DFT results

r2SCAN+D3(BJ) run on Sb₂AsS₂ (C2/m, No. 12), iridium dopant on an antimony site (5-fold site), 1 in every 12 substituted finished: a-axis lattice constant = 10.93 Å, cell parameter along the b axis = 3.901 Å, c-axis lattice parameter = 12.45 Å, average distance from the dopant site to its 5 nearest neighbors = 2.350 Å, relative change in volume per atom = -1.603 %
r2SCAN+D3(BJ) run on magnesium vanadium iodide MgVI₄ (R-3m, No. 166), strontium dopant on a magnesium site, 1 in every 4 substituted finished: a-axis lattice constant = 4.187 Å, c-axis lattice parameter = 41.13 Å, average distance from the dopant site to its 6 nearest neighbors = 3.141 Å, relative change in volume per atom = 3.953 %
r2SCAN meta-GGA run on B2 PdCu, germanium dopant on a copper site, 1 in every 16 substituted finished: a-axis lattice constant = 2.983 Å, average distance from the dopant site to its 8 nearest neighbors = 2.541 Å, relative change in volume per atom = 0.363 %
r2SCAN meta-GGA run on intermetallic NiFe (R3m, No. 160), platinum dopant on a nickel site (site 3 of 4), 6.25% Pt-doped finished: a-axis lattice constant = 2.528 Å, c-axis lattice parameter = 49.52 Å, average distance from the dopant site to its 12 nearest neighbors = 2.548 Å, relative change in volume per atom = 1.640 %
r2SCAN meta-GGA run on Sn₈Si₄Ge₁₁N (Amm2, No. 38) finished: a-axis lattice constant = 12.33 Å, cell parameter along the b axis = 7.985 Å, c-axis lattice parameter = 12.33 Å
r2SCAN meta-GGA run on lanthanum copper oxide La₂Cu₂O₅ (Pbam, No. 55) finished: a-axis lattice constant = 5.438 Å, cell parameter along the b axis = 10.50 Å, c-axis lattice parameter = 3.894 Å, density = 7.242 g/cc, mean nearest-neighbour distance = 2.034 Å, shortest interatomic distance d_min = 1.897 Å [experiment: a = 5.549, b = 10.477, c = 3.88 Å (diffraction, on the paper's own axes)]
r2SCAN meta-GGA run on Cu7Ge (Fm-3m) finished: a-axis lattice constant = 7.243 Å
DFT (PBEsol) run on Eu₂O₂S (P-3m1, No. 164) finished: a-axis lattice constant = 3.840 Å, c-axis lattice parameter = 6.638 Å [experiment: a = 3.869, c = 6.646 Å (powder, XRD pattern fitting)]
r2SCAN meta-GGA run on Heusler TaCo₂Al, vanadium dopant on a cobalt site, 1 in every 16 substituted finished: a-axis lattice constant = 5.947 Å, average distance from the dopant site to its 8 nearest neighbors = 2.626 Å, relative change in volume per atom = 1.338 %
r2SCAN meta-GGA run on intermetallic Ti₅Ru₄Pd (P4/mmm, No. 123) finished: a-axis lattice constant = 3.083 Å, c-axis lattice parameter = 15.41 Å
r2SCAN meta-GGA run on CuSbS (Pnma), Bi substituting for Sb, 1 in 8 finished: a-axis lattice constant = 12.00 Å, cell parameter along the b axis = 4.008 Å, c-axis lattice parameter = 5.655 Å, average distance from the dopant site to its 4 nearest neighbors = 2.836 Å, relative change in volume per atom = 0.777 %
r2SCAN meta-GGA run on intermetallic BaMgAg₂In₂ (P-3m1, No. 164), lead dopant on an indium site, 25% Pb-doped finished: a-axis lattice constant = 4.747 Å, c-axis lattice parameter = 8.257 Å, average distance from the dopant site to its 10 nearest neighbors = 3.240 Å, relative change in volume per atom = 0.867 %
r2SCAN meta-GGA run on intermetallic La₄Pt (I4/m, No. 87) finished: a-axis lattice constant = 9.296 Å, c-axis lattice parameter = 3.794 Å
DFT (PBEsol) run on cobalt platinum nickel silicide Co₃Pt₂NiSi₃ (P3m1, No. 156) finished: a-axis lattice constant = 3.799 Å, c-axis lattice parameter = 9.345 Å, density = 10.09 g/cc, mean nearest-neighbour distance = 2.287 Å, shortest interatomic distance d_min = 2.212 Å
r2SCAN+D3(BJ) run on SnGeSb₄Te₈ (Pm, No. 6) finished: a-axis lattice constant = 7.417 Å, cell parameter along the b axis = 4.284 Å, c-axis lattice parameter = 14.32 Å
r2SCAN meta-GGA run on calcium yttrium zirconium phosphide CaY₂ZrP₄ (P2/m, No. 10) finished: a-axis lattice constant = 6.818 Å, cell parameter along the b axis = 3.951 Å, c-axis lattice parameter = 6.895 Å